First-principles data

Crystal & Symmetry & System & Method & Remark & Result & expt. \\
\hline
Mg8In11Sn8As27 & I-4m2 & - & r2SCAN+rVV10 & - & density 4.92 g/cm³; cohesive energy 3.21 eV/atom & - \\
CuGa2O2(PO4) & C2 & (110) face & DFT (r2SCAN) & - & surface energy 0.95 J/m² & - \\
Na2MgO2 & Ibam & - & DFT (r2SCAN) & - & volume 13.3 Å³ per atom & - \\
Ca3LaSb3(0001) surface & R-3 & - & r2SCAN+rVV10 & - & surface energy 0.49 J/m² & - \\
Ga2GeSe2 & P3m1 & - & r2SCAN+rVV10 & - & magnetic moment 0.00 μB per atom & - \\
Hf2TiO3N2 & Cmc21 & - & DFT (r2SCAN) & - & magnetic moment 0.00 μB per atom & - \\
Sr3Ru4O16 & P-4 & - & DFT (r2SCAN) & - & formation energy -1.55 eV per atom & - \\
Cu6Ge5O14(CO4) & P1 & - & r2SCAN+U & - & theoretical least direct gap 2.35 eV & - \\
MgZrCo4 & F-43m & - & DFT (r2SCAN) & - & magnetic moment 0.88 μB per atom & - \\
CaB2C2 & I4/mcm & - & hybrid DFT (HSE06) & - & theoretical least direct gap 1.66 eV & - \\
rock-salt SnAs & Fm-3m & - & r2SCAN+rVV10 & - & density 6.85 g/cm³; energy above competing phases -8 meV/atom; cohesive energy 3.35 eV/atom; states at Fermi level 0.30 per eV per atom & - \\
InSiAsO6 & P312 & (10-12) surface & DFT (r2SCAN) & may be polar & surface energy 1.42 J/m² & - \\
WN2 & P6422 & - & r2SCANh & - & formation energy -0.25 eV per atom & - \\
V3B4 & Immm & dilute Cu impurity & DFT (r2SCAN) & - & heat of solution of Cu 1.59 eV; heat of solution of Cu at saturation 1.59 eV; change of volume by one atom of Cu 0.2 Å³; excess of the heat at saturation over that from the element 0.00 eV & - \\
Zr2Ni3Ga & P63/mmc & - & DFT (PBEsol) & - & volume 14.1 Å³ per atom & - \\
TlCl3 & R-3c & - & r2SCAN+rVV10 & - & shear modulus 14 GPa; Young's modulus 36 GPa & - \\
Zn2InO2(BO3) & Pbam & - & hybrid DFT (HSE06) & - & theoretical least direct gap 3.98 eV & - \\
Nb2MnAl3 & P63/mmc & - & DFT (r2SCAN) & - & shear modulus 107 GPa; Young's modulus 259 GPa & - \\
Hf5Si3 & P63/mcm & compare: mixture & DFT (PBEsol) & - & volume in PBEsol 18.00 Å³ per atom; formation energy in PBEsol -0.806 eV per atom & formation enthalpy -559 kJ/mol (298 K) \\
NiNb2O6 & Pbcn & - & DFT (r2SCAN) & - & volume 11.1 Å³ per atom & volume 11.09 Å³/atom (diffraction) \\
Tl2Mg12Cd4InAlSe18(001) surface & Pm & - & DFT (r2SCAN) & may be polar & surface energy 0.90 J/m² & - \\
Hf2TiWC4 & P2/m & dilute Cu impurity & DFT (r2SCAN) & - & heat of solution of Cu 2.34 eV; heat of solution of Cu at saturation 2.34 eV; change of volume by one atom of Cu 10.0 Å³; excess of the heat at saturation over that from the element 0.00 eV & - \\
Ga2TaSbO8 & Imm2 & - & DFT (r2SCAN) & - & volume 10.9 Å³ per atom & - \\
Cu15B16HSe31S & P1 & - & r2SCANh & - & volume 16.7 Å³ per atom & - \\
NaCa2YTe4 & P2/m & - & r2SCAN+rVV10 & - & formation energy -1.72 eV per atom & - \\
SrPbS4 & P4/nbm & - & rev-vdW-DF2 & - & volume 23.7 Å³ per atom & - \\
Ta3Ir12Ge2 & Amm2 & - & DFT (r2SCAN) & - & formation energy -0.51 eV per atom & - \\
CuZrTiO5 & P212121 & - & r2SCAN+U+rVV10 & - & shear modulus 70 GPa; Young's modulus 184 GPa & - \\
InGaN2 & P-4m2 & - & DFT (r2SCAN) & - & formation energy -0.32 eV per atom & - \\
ThW2 & Fd-3m & - & DFT (r2SCAN) & - & bulk modulus 170 GPa & - \\
BiAs & Pnma & - & r2SCAN+rVV10 & - & magnetic moment 0.00 μB per atom & - \\
SnNbO4(311) surface & Cmmm & - & r2SCAN+rVV10 & perhaps lowered by a distortion & surface energy 0.54 J/m² & - \\